We ran r2SCAN+SOC on a (101)-oriented surface of Th2Al [I4/mcm] (11.2 Å thin film) and found that its average DOS within approximately ±0.2 eV of the Fermi level is 1.183 states/eV per atom. We ran PW91 on a (100)-cut slab of GaSn (thickness ≈ 11 Å) and found that its workfunction is 4.1 eV. We ran rev-vdW-DF2 on an isolated sheet of Bi3SbTe6 [Pm] (layer number N = 1) and found that its effective mass of electrons is 0.09 mₑ. When neutral Ta on the Nb site in Ta2NbN3 [P-6] (36-atom cell, chemical potentials of the pure elements) is calculated with DFT-PBE, the defect formation enthalpy ΔH_f is 0.0 eV. When a (0001)-oriented surface of BaPb3 [R-3m] (22.6 Å thin film) is calculated with DFT-PBE (remark: doubtful: it includes the strain energy of another functional's geometry), the γ_surf is 0.4 J m⁻². We ran PET-OMat-S (machine-learned potential) on Ce substituting for In in corundum-type indium oxide (1/12 substitution) and found that its energy of substitution is -4.4 eV. We ran optB88-vdW on a neutral As-site vacancy in skutterudite LaOs4As12 (34-atom cell, chemical potentials of the pure elements) (remark: doubtful: it includes the strain energy of another functional's geometry) and found that its defect formation enthalpy ΔH_f is 2.9 eV. When a (0001)-cut slab of tellurium (Te) (thickness ≈ 12 Å) is calculated with DFT-PBEsol, the valence band maximum below the vacuum level is 5.2 eV. When a neutral Al-site vacancy (site 3 of 4) in Ta3Al5 [Pmmm] (supercell of 32 atoms) is calculated with rSCAN, the average DOS within approximately ±0.4 eV of the Fermi level is 0.451 states/eV per atom. As measured, Na2Te (Fm-3m) has a volume of 32.60 Å³/atom (diffraction). When sodium telluride (Na2Te) [Pnma] is calculated with DFT-PBE, the cell volume per atom is 30 A^3/atom. We ran DFT-PBEsol on a (001)-oriented surface of PtGe4 [P4/nbm] (9.7 Å thin film) and found that its workfunction is 4.6 eV. Experimentally, SiC (hexagonal, P63mc) has a mean surface energy of 3 J/m². When the (11-20) surface of SiC [P63/mmc] (5.7 Å film) is calculated with DFT-PBE (remark: doubtful: it includes the strain energy of another functional's geometry), the γ_surf is 1.4 J m⁻².